DFT-PBEsol predicts that AlIn2P2As in Imm2 has an enthalpy of formation of -0.30 eV per atom.

SevenNet-0 (machine-learned potential) gives CdZnS2 in P3m1 (P3m1 order with 12% unlike pairs) an enthalpy of formation of -0.70 eV per atom.

DFT-PBE gives AuPt in P-6m2 an enthalpy of formation of 0.05 eV per atom.

DFT-PBEsol gives AlGa3In2As6 in Cm an enthalpy of formation of -0.27 eV per atom.

AM05 gives Ta2SnCGe2 in I-4m2 (remark: doubtful: it includes the strain energy of another functional's geometry) an enthalpy of formation of 0.34 eV per atom.

MS2 predicts that AlB2-type TaB2 (remark: doubtful: it includes the strain energy of another functional's geometry) has an enthalpy of formation of -0.62 eV per atom. When it is measured, the formation enthalpy is -209.2 kJ/mol (hexagonal, 298 K).

DFT-PBE predicts that Ni6NbTa6C8 in P6/m has an enthalpy of formation of 0.04 eV per atom.

SevenNet-0 (machine-learned potential) predicts that Mg3Sb2 in Pn-3m has an enthalpy of formation of -0.28 eV per atom. When Mg3Sb2 (P-3m1) is measured, the formation enthalpy is -240 kJ/mol (298 K, thermochemical tables).

DFT-r2SCAN predicts that AgSn8Sb in C222 (remark: doubtful: it includes the strain energy of another functional's geometry) has an enthalpy of formation of 0.18 eV per atom.

DFT-PBE gives ilmenite-type TaLiO3 an enthalpy of formation of -2.67 eV per atom. As measured, TaLiO3 (rhombohedral, R3c) has a formation enthalpy of -1416 kJ/mol, or -2.935 eV/atom (powder, 298 K, oxide melt solution calorimetry with thermochemical cycle).

MACE-MPA-0 (machine-learned potential) gives ordered ScMg0.5Cd0.5GaO4 in Pm an enthalpy of formation of -2.58 eV per atom.

DFT-PBE gives Re4Se3Te5 in P3m1 (remark: doubtful: it includes the strain energy of another functional's geometry) an enthalpy of formation of 0.17 eV per atom.

WC gives ordered Al0.75In0.25N in Amm2 (Imm2 ordering) (remark: doubtful: it includes the strain energy of another functional's geometry) an enthalpy of formation of -1.01 eV per atom.

PBE+U predicts that CrK2I6O18 in P-1 has an enthalpy of formation of -1.16 eV per atom.

vdW-DF predicts that SnGe2 in Pnnm has an enthalpy of formation of 0.30 eV per atom.

DFT-r2SCAN predicts that BiSnCuIn in P3m1 has an enthalpy of formation of 0.10 eV per atom.

SevenNet-0 (machine-learned potential) predicts that ordered Sn0.1Ge0.1Si0.8 in R3m has an enthalpy of formation of 0.05 eV per atom.

DFT (LDA) gives Ge3C in P3m1 an enthalpy of formation of 0.56 eV per atom.

DFT-r2SCAN gives HFeS2 in Cmcm (remark: doubtful: it includes the strain energy of another functional's geometry) an enthalpy of formation of -0.15 eV per atom.

PET-OMat-S (machine-learned potential) gives Cd5SeTe4 in Imm2 an enthalpy of formation of -0.49 eV per atom.

DFT-PBEsol gives GaAgLa4O8 in C2/m an enthalpy of formation of -2.74 eV per atom.

SevenNet-l3i5 (machine-learned potential) gives L12 PdNi3 in Pm-3m an enthalpy of formation of 0.02 eV per atom.

PET-OMat-S (machine-learned potential) gives Co3Pt2Fe4Mn in Pm an enthalpy of formation of -0.10 eV per atom.

vdW-DF-C09 predicts that ordered Hg0.5Zn0.5O in P3m1 has an enthalpy of formation of -0.97 eV per atom.